CdMg₂O₄Zn [R3̄m, rhombohedral], ε = +3% along [0001], all other strain components zero by MACE-MPA-0 (machine-learned potential) -> E(ε) − E(0) 7.822 meV atom⁻¹, σ (uniaxial, tension positive) 7.648 GPa
Ga₄NP₂Sb [P3m1, trigonal] by DFT-PBEsol -> formation energy -0.1 eV per atom
rhombohedral In₂S₄Zn [R3m, rhombohedral], +1% biaxial strain parallel to (0001) by HSE06+D3 -> calculated band gap 1.2 eV; vs experimental value: unstrained In2S4Zn (R3m): band gap 2.86 eV (single crystal, optical absorption at room temperature)
CuMoTi₂ [Fm3̄m, cubic] by hybrid DFT (HSE06) -> mean density of states in a window of roughly ±0.2 eV centred on EF 0.626 states/eV per atom, Fermi-surface average of vF 4.168 10⁵ m/s